Calculated properties

gallium scandium aluminum nitride (GaSc₂Al₃N₆) [Amm2, No. 38], substitutional C on the N site (site 3 of 6), C doping level: 4.17%
functional: PBEsol
remark: doubtful: the moment doesn't fit the electron count, so bands are partly filled on this k-mesh
total spin moment m_s of the cell: 0.555 Bohr magnetons
maximum atom-resolved spin moment: 0.091 Bohr magnetons

hexagonal La₂O₃, (0001)-oriented surface, slab thickness = 6.0 Å
functional: PBEsol
average nearest-neighbor distance: 2.406 angstrom
slab thickness d between the centres of the outermost atoms: 4.155 angstrom
minimum nearest-neighbour distance: 2.333 angstrom

Ni₂InBi intermetallic [Pmn2₁, No. 31], (100)-oriented surface, slab thickness = 6.0 Å
functional: PBEsol
electronic DOS in a window of about ±0.2 eV centered on the Fermi energy: 0.702 states/eV per atom

Ga2 Se1 Te1 [P3m1, No. 156], atomically thin sheet, 3-layer stack
functional: HSE06@PBE
calculated min. direct gap: 1.233 eV
experimental value: GaTe0.5Se0.5 (alloy, monoclinic, C2/m): band gap = 1.8 eV (nanostructure, photoluminescence)

β-PtI₂, (001)-oriented surface, slab thickness = 6.8 Å
functional: HSE06@PBE
calculated min. direct gap: 1.006 eV

Fe₅Co intermetallic [Cmmm, No. 65], (010)-oriented surface, slab thickness = 17.9 Å
functional: BLYP
work function: 4.3 eV

scandium indium nitride (ScInN₂) [P3m1, No. 156], (112̄0)-oriented surface, slab thickness = 7.1 Å
functional: TPSS
remark: doubtful: it includes the strain energy of another functional's geometry
surface energy σ: 1.5 J m-2

MgCdZn2O4 [Amm2]
functional: PBEsol
bulk modulus B: 114 GPa

barium hafnium lead oxide (Ba₂HfPbO₆) [P4/mmm, No. 123]
functional: SevenNet-l3i5+D3(BJ) (machine-learned potential)
atomic volume: 15 Å3/atom

lead cadmium telluride (Pb₃CdTe₄) [R3̄m, No. 166], neutral Te self-interstitial, pure-element reservoirs, 32-atom supercell
functional: LDA
remark: doubtful: it includes the strain energy of another functional's geometry
defect formation energy: 2.0 eV

Bi2Sb2S3Te3 [Cm], sheet, 2 layers
functional: PET-OMat-S+D3(BJ) (machine-learned potential)
cleaving energy: 0.3 J m-2

zinc-blende CdS [F-43m]
functional: Stillinger-Weber (force field)
modulus of rigidity (Hill average): 41.66 GPa
E_Hill: 101.8 GPa
single-crystal elastic constant C11: 108.0 GPa
single-crystal elastic constant C12: 37.56 GPa
single-crystal elastic constant C44: 46.58 GPa
Hill-averaged Poisson ratio: 0.222
experimental value: CdS (P63mc): Young's modulus = 45 GPa, Poisson's ratio = 0.364 (isotropic average of measured elastic constants); CdS (hexagonal, P63mc): shear modulus = 15 GPa (polycrystal, 293 K)